Calculated properties

Within PET-MAD-S 1.6 (machine-learned potential), the (110) surface of ThGe2 (space group I41/amd) (5.7 Å film) is found to have a surface energy of 0.78 J m⁻². A two-dimensional crystal of CoSO (space group P3m1) (1-layer) was studied in DFT (LDA) (remark: doubtful), where its WF equals 5.41 eV. Within DFT-PBEsol, a neutral As monovacancy (V_As) (site 1 of 6) in ordered Ga0.5Al0.5As (space group P3m1) (periodic cell with 48 atoms) (remark: doubtful: the moment doesn't fit the electron count, so bands are partly filled on this k-mesh) is found to have a net μ_spin per cell of 0.778 μ_B and a maximum atom-resolved spin moment of 0.048 μ_B. A neutral Co antisite on the Hf site (Co_Hf) in Co2Hf (space group Fd-3m) (periodic cell with 24 atoms) was studied in DFT-PBEsol, where its mean outward NN displacement Δr around the defect equals -0.053 Å and its maximum host-atom displacement equals 0.223 Å. NbMoTaVS8 (space group Pmmm) was studied in DFT-PBE, where its volume equals 19.4 A^3/atom. Within DFT-PBE, trigonal Cs3Sb2Cl9 (space group P321) is found to have a lattice parameter a of 7.823 Å and a c lattice constant of 9.493 Å. In the lab, it shows a = 7.633, c = 9.345 Å (diffraction). Within DFT-PBE, the PtTe(11-20) surface (space group R-3m) (slab thickness = 5.9 Å) is found to have a ⟨dNN⟩ of 2.623 Å, a slab thickness d between the centres of the outermost atoms of 4.869 Å and a separation of the closest pair of atoms of 2.601 Å. Within PBE+D3(BJ), the Mg2Au3(0001) surface (space group P-3m1) (slab thickness = 16.8 Å) is found to have a WF of 3.39 eV. ordered Cs0.5K0.5Br (space group R-3m) was studied in SCAN (remark: doubtful: it includes the strain energy of another functional's geometry), where its formation enthalpy equals -2.07 eV atom⁻¹. Within DFT-PBEsol, Ni8PtPdCo4 (space group P2/m) is found to have a density of electronic states g(E) within roughly 0.4 eV on either side of the Fermi level of 1.351 states/eV per atom, a near-EF spin polarization of -68.71 % and a maximum atom-resolved spin moment of 1.853 μ_B. the rutile VO2(100) surface (slab thickness = 6.9 Å) was studied in DFT (LDA), where its density of electronic states g(E) within roughly 0.2 eV on either side of the Fermi level equals 0.491 states/eV per atom, its near-EF spin polarization equals 63.71 % and its maximum atom-resolved spin moment equals 1.364 μ_B. Within DFT (LDA), In4As3Sb (space group Pmm2) is found to have a formation enthalpy of -0.19 eV atom⁻¹. Within WC, the TaTiSi2(100) surface (space group Immm) (slab thickness = 8.9 Å) (remark: doubtful) is found to have a density of electronic states g(E) within roughly 0.2 eV on either side of the Fermi level of 0.716 states/eV per atom. A two-dimensional crystal of GeSb2Te4 (space group R3m) (1-layer) was studied in HSE03, where its calculated band-gap energy equals 0.57 eV. Within DFT (LDA), MoSeTe (space group P-3m1) is found to have a calculated band-gap energy of 0.40 eV. CrB-type NbB (space group Cmcm) was studied in DFT-PBEsol, where its density of electronic states g(E) within roughly 0.2 eV on either side of the Fermi level equals 0.236 states/eV per atom and its avg. Fermi velocity vF equals 5.987 10⁵ m/s. Within DFT-PBEsol, Bi substituting for Ge in ThRu2Ge2 (space group I4/mmm) (1 in 10) is found to have a substitution energy E_sub of 1.98 eV. Within DFT-r2SCAN, the half-Heusler PtYSb(110) surface (slab thickness = 9.2 Å) is found to have a WF of 3.55 eV. Within PBE0@PBE, the hexagonal CdTe(10-10) surface (slab thickness = 4.0 Å) is found to have a conduction band minimum below the vacuum level of 3.04 eV. Measurements on CdTe (F-43m) find an electron affinity of 4.2 eV. D019 GaTi3 was studied in DFT-r2SCAN, where its formation enthalpy equals -0.36 eV atom⁻¹. Si-site Co (Co_Si) in ordered NiGe0.5Si0.5 (space group Pmc21) (x_Co = 25%) was studied in optB86b-vdW, where its density of electronic states g(E) within roughly 0.4 eV on either side of the Fermi level equals 0.516 states/eV per atom, its near-EF spin polarization equals -34.25 %, its net μ_spin per cell equals 2.137 μ_B and its maximum atom-resolved spin moment equals 1.724 μ_B. CoRh (space group Pmmn) was studied in DFT-r2SCAN, where its magnetic moment equals 1.25 μ_B/atom. Within DFT (LDA), Ta3Ge4Si2 (space group C2) is found to have a calculated band-gap energy of 0.00 eV. Within optB88-vdW, the CrTiO4(100) surface (space group Cmmm) (slab thickness = 9.6 Å) (remark: doubtful: it includes the strain energy of another functional's geometry) is found to have a surface energy of 1.20 J m⁻². A neutral Si monovacancy (V_Si) in willemite-II Si3N4 (space group I-43d) (periodic cell with 28 atoms) was studied in rSCAN, where its net μ_spin per cell equals 4 μ_B and its maximum atom-resolved spin moment equals 0.268 μ_B. The (001) surface of ZnBi2O6 (space group P42/mnm) (14.9 Å film) was studied in PET-OMat-S (machine-learned potential), where its surface energy equals 1.49 J m⁻². A neutral Si monovacancy (V_Si) (site 2 of 2) in ordered Hf0.5Zr0.5SiO4 (space group Pm) (periodic cell with 24 atoms) was studied in DFT-PBE, where its mean outward NN displacement Δr around the defect equals 0.212 Å and its maximum host-atom displacement equals 0.483 Å. Within DFT-PBEsol, a neutral La monovacancy (V_La) in Pu2C3-type La2C3 (periodic cell with 40 atoms) is found to have a density of electronic states g(E) within roughly 0.4 eV on either side of the Fermi level of 0.479 states/eV per atom. Within PET-MAD-S 1.6 (machine-learned potential), ordered Ti0.5Zr0.5O2 (space group Pc) is found to have a volume of 11.0 A^3/atom. Within DFT-r2SCAN, Cd substituting for Al (site 2 of 2) in InGa3Al2N6 (space group P3m1) (1 in 6) (remark: doubtful: it includes the strain energy of another functional's geometry) is found to have a substitution energy E_sub of 5.43 eV. The (010) surface of HfZrTiN3 (space group Imm2) (9.0 Å film) was studied in r2SCAN+rVV10, where its WF equals 2.27 eV. A two-dimensional crystal of FeCl2 (space group R-3m) (1-layer) was studied in DFT (LDA), where its density of electronic states g(E) within roughly 0.2 eV on either side of the Fermi level equals 0.821 states/eV per atom, its near-EF spin polarization equals -100 % and its maximum atom-resolved spin moment equals 3.389 μ_B.